Calculated properties

Crystal	Symmetry	System	Functional	Remark	Result	measured
Ge₆SSeTe₄	#1	-	SCAN+rVV10	-	calculated maximum bandgap in the neighbourhood of the Fermi energy 0.357 eV; calculated energy separation between the highest filled and lowest empty states 0.357 eV	-
Ra₂YOsO₆	#139	-	r²SCAN	not the ground state	calculated maximum bandgap in the neighbourhood of the Fermi energy 0.664 eV; calculated energy separation between the highest filled and lowest empty states 0.664 eV	-
NaTl₃Cu₄Te₂O₁₂	#12	antimony atom occupying a copper lattice site, 1 out of 8	r²SCAN	not the ground state	calculated maximum bandgap in the neighbourhood of the Fermi energy 0.605 eV; calculated energy separation between the highest filled and lowest empty states 0.000 eV	-
NaVO₂F₂	#4	lithium atom occupying a sodium lattice site, 1 out of 4	DD-RSH-CAM	-	calculated maximum bandgap in the neighbourhood of the Fermi energy 6.100 eV; calculated energy separation between the highest filled and lowest empty states 6.100 eV	-
BiTaO4	P-1	K substituting for Bi (site 2 of 2), 1 in 4	HSE06	-	calculated maximum bandgap in the neighbourhood of the Fermi energy 2.107 eV; calculated energy separation between the highest filled and lowest empty states 1.566 eV	undoped BiTaO4 (P-1): band gap 3.06 eV (powder, UV-vis diffuse reflectance)
BaCaZnS3	Cmcm	neutral Ca-on-Ba antisite, 36-atom cell	r2SCAN+D3(BJ)-ATM	-	calculated maximum bandgap in the neighbourhood of the Fermi energy 2.565 eV; calculated energy separation between the highest filled and lowest empty states 2.565 eV	-
stannite Cu₂CdSiTe₄	#121	zinc atom occupying a cadmium lattice site, 1 out of 4	GW (G₀W₀@r2SCAN)	-	calculated maximum bandgap in the neighbourhood of the Fermi energy 0.806 eV; calculated energy separation between the highest filled and lowest empty states 0.806 eV	-
ordered ZnSn₀.₅Si₀.₅P₂	#82	indium atom occupying a silicon lattice site, 1 out of 5	r2SCAN-L	-	calculated maximum bandgap in the neighbourhood of the Fermi energy 1.444 eV; calculated energy separation between the highest filled and lowest empty states 0.000 eV	-
Ge7Si5	Pm	neutral Si-on-Ge antisite (site 3 of 7), 24-atom cell	DD-RSH-CAM	-	calculated maximum bandgap in the neighbourhood of the Fermi energy 0.921 eV; calculated energy separation between the highest filled and lowest empty states 0.921 eV	-
ordered Mg₀.₂₅Cd₀.₇₅Se₀.₂₅Te₀.₇₅	#160	-	HSE06	-	calculated maximum bandgap in the neighbourhood of the Fermi energy 1.629 eV; calculated energy separation between the highest filled and lowest empty states 1.629 eV	-
Rb2PdI6	Fm-3m	K substituting for Rb, 1 in 8	r2SCANh	-	calculated maximum bandgap in the neighbourhood of the Fermi energy 0.563 eV; calculated energy separation between the highest filled and lowest empty states 0.563 eV	-
Sr₂TaN₃	#15	arsenic atom occupying a nitrogen lattice site (site 1 of 4), 1 out of 12	HSE06	-	calculated maximum bandgap in the neighbourhood of the Fermi energy 2.933 eV; calculated energy separation between the highest filled and lowest empty states 2.933 eV	-
H2VSeO5	P-1	-	DD-PBE0	doubtful	calculated maximum bandgap in the neighbourhood of the Fermi energy 3.720 eV	-
AgCo₂GaF₈	#65	-	revPBE0	not the ground state	calculated maximum bandgap in the neighbourhood of the Fermi energy 4.323 eV; calculated energy separation between the highest filled and lowest empty states 4.323 eV; largest on-site spin moment 2.732 μ_B	-
GeBi₄S₇	#8	-	HSE06	-	calculated maximum bandgap in the neighbourhood of the Fermi energy 1.303 eV; calculated energy separation between the highest filled and lowest empty states 1.303 eV	-
AgF	P63/mmc	neutral F vacancy, 36-atom cell	HSE06	-	calculated maximum bandgap in the neighbourhood of the Fermi energy 1.075 eV; calculated energy separation between the highest filled and lowest empty states 0.000 eV	undoped AgF (Fm-3m): band gap 2.8 eV
HgPb₂Br₄	#12	-	HSE06	-	calculated maximum bandgap in the neighbourhood of the Fermi energy 2.091 eV; calculated energy separation between the highest filled and lowest empty states 2.091 eV	-
AgNiSO₄F	#2	neutral nickel vacancy defect (site 1 of 2), supercell of 32 atoms	r²SCAN	-	calculated maximum bandgap in the neighbourhood of the Fermi energy 1.992 eV; calculated energy separation between the highest filled and lowest empty states 0.000 eV	-
Ca2PdH4	I4/mmm	Ag substituting for Pd, 1 in 5	PBEsol	-	calculated maximum bandgap in the neighbourhood of the Fermi energy 0.594 eV; calculated energy separation between the highest filled and lowest empty states 0.000 eV	-
BaNiO3	P63mc	Nb substituting for Ni, 1 in 6	RS-DDH	doubtful: the run may have ended in a false, metastable or unconverged electronic or spin state	calculated maximum bandgap in the neighbourhood of the Fermi energy 1.561 eV; calculated energy separation between the highest filled and lowest empty states 0.000 eV	-
GeSi₆	#141	arsenic atom occupying a silicon lattice site (site 2 of 3), 8.33% As substitution	HSE06	-	calculated maximum bandgap in the neighbourhood of the Fermi energy 0.526 eV; calculated energy separation between the highest filled and lowest empty states 0.000 eV	-
BaNi₂P₂O₈	#148	silicon atom occupying a phosphorus lattice site, 1 out of 8	HSE06	not the ground state	calculated maximum bandgap in the neighbourhood of the Fermi energy 4.280 eV; calculated energy separation between the highest filled and lowest empty states 0.555 eV; total spin moment m_s of the cell 15 μ_B; largest on-site spin moment 1.730 μ_B	-
Mg₃Zn₄O₇	#5	-	DD-r2SCANH	-	calculated maximum bandgap in the neighbourhood of the Fermi energy 4.879 eV; calculated energy separation between the highest filled and lowest empty states 4.879 eV	-
ordered AlAs₀.₇₅Sb₀.₂₅	#121	selenium atom occupying an antimony lattice site, 1 out of 4	r2SCAN-L	-	calculated maximum bandgap in the neighbourhood of the Fermi energy 1.384 eV; calculated energy separation between the highest filled and lowest empty states 0.000 eV	-
M-type LuTaO₄	-	aluminum atom occupying a tantalum lattice site, 1 out of 4	HSE06	-	calculated maximum bandgap in the neighbourhood of the Fermi energy 3.678 eV; calculated energy separation between the highest filled and lowest empty states 1.808 eV; total spin moment m_s of the cell 2 μ_B; largest on-site spin moment 0.673 μ_B	-
NbVO₅	#129	neutral oxygen vacancy defect (next to 1 Nb), supercell of 28 atoms	N12-SX	-	calculated maximum bandgap in the neighbourhood of the Fermi energy 3.079 eV; calculated energy separation between the highest filled and lowest empty states 0.000 eV	-
Ga₆As₅Sb	#6	neutral gallium vacancy defect (site 6 of 6), supercell of 48 atoms	r2SCAN+D3(BJ)-ATM	-	calculated maximum bandgap in the neighbourhood of the Fermi energy 0.568 eV; calculated energy separation between the highest filled and lowest empty states 0.000 eV	-
VS₂N₃Br₂	#2	neutral bromine vacancy defect (1-fold site), supercell of 32 atoms	HSE06+D3(BJ)	doubtful: the cells may be in different spin or electronic states, so their differences needn't come from the stated change	calculated maximum bandgap in the neighbourhood of the Fermi energy 1.418 eV; calculated energy separation between the highest filled and lowest empty states 1.418 eV	-
CaGa₂As₂O₇	#155	neutral arsenic vacancy defect, supercell of 36 atoms	HSE06	-	calculated maximum bandgap in the neighbourhood of the Fermi energy 2.953 eV; calculated energy separation between the highest filled and lowest empty states 1.345 eV; total spin moment m_s of the cell 1 μ_B; largest on-site spin moment 0.758 μ_B	-
Li2Cu2TeO6	C2/m	neutral Xe interstitial, 33-atom cell	RS-DDH	-	calculated maximum bandgap in the neighbourhood of the Fermi energy 2.369 eV; calculated energy separation between the highest filled and lowest empty states 2.369 eV; total spin moment m_s of the cell 0.000 μ_B; largest on-site spin moment 0.702 μ_B	-
TiSi₇C₈	#8	-	HISS	-	calculated maximum bandgap in the neighbourhood of the Fermi energy 2.893 eV; calculated energy separation between the highest filled and lowest empty states 2.893 eV	-
ordered Mg₀.₆Hg₀.₄Se	#119	phosphorus atom occupying a selenium lattice site (next to 4 Hg), 1 out of 25	r2SCAN+rVV10	-	calculated maximum bandgap in the neighbourhood of the Fermi energy 0.986 eV; calculated energy separation between the highest filled and lowest empty states 0.000 eV	-